Simulation summary

Crystal  Space group  Case  observed  Theory  Volume per atom [Å^3/atom]
alpha-lithium metagallate  R-3m  -  LiGaO2 (Pna21): volume = 10.75 Å³/atom (diffraction)  PBEsol  9.0
K2O6BrCl  R3m  -  -  PBEsol  16.8
rhombohedral BiAlO3  -  -  -  PBE+D3(BJ)  11.2
In5P3As2  I-4m2  -  -  PBE  28.1
alpha-Bi2SeO5  -  -3% (100) biaxial strain  unstrained Bi2SeO5 (Aem2): volume = 15.91 Å³/atom (293 K, diffraction)  rev-vdW-DF2  15.5
MoRe3S4Te4  R3m  -  -  PBEsol  21.1
WZ indium monophosphide  -  +1% (0001) biaxial strain  unstrained InP (F-43m): volume = 25.03 Å³/atom (diffraction)  PET-OMAD-S+D3(BJ) (machine-learned potential)  25.0
HgZnS2  R3m  -  -  PBE+D3(BJ)+U  22.2
Ga3AlN3As  P3m1  -  -  PBEsol  13.6
InGaO3  I4/mcm  at 9 gigapascals  InGaO3 (P63/mmc) at ambient pressure: volume = 11.42 Å³/atom (diffraction)  PET-MAD-S 1.6 (machine-learned potential)  10.3
NiZnGa4  C2/m  -1.5% (001) biaxial strain  -  PBEsol  16.0
silicon(IV) oxide  Cc  -  volume = 14.74 Å³/atom (diffraction)  non-SCC DFTB (tight binding)  14.3
Sc2In2Al3N7  R3m  -3% (0001) biaxial strain  -  SevenNet-0 (machine-learned potential)  10.1
HfZrTi2Si4  Pm  -1% (001) biaxial strain  -  PBE  16.1
MgZnO2  P3m1  +0.5% biaxial strain in the (0001) plane  -  rigid-ion Morse (force field)  11.9
ZrCl4  P2/c  +0.75% biaxial strain in the (010) plane  unstrained ZrCl4 (P2/c): volume = 27.82 Å³/atom (diffraction)  PET-OMat-S+D3(BJ) (machine-learned potential)  27.9